Calculated properties

At the BEEF-vdW level, Li2GeI4 (No. 139) shows a formation energy per atom of -0.8 eV/atom.
According to HISS, Pt3Ag (No. 25) has an average volume per atom of 16 Å^3/atom. In experiments on Pt3Ag (Pm-3m), the volume is 14.83 Å³/atom (diffraction).
According to SevenNet-l3i5 (machine-learned potential), SrAu2GeS4 (I222) (remark: doubtful: it relaxed to a cell whose proportions differ from the given one's by over 8%) has an average volume per atom of 26 Å^3/atom.
At the v2-sregTM level, ScPdSn (P-62m) (+2% uniaxial strain along [0001]) shows a DOS near EF (about ±0.2 eV) of 0.372 states/eV per atom.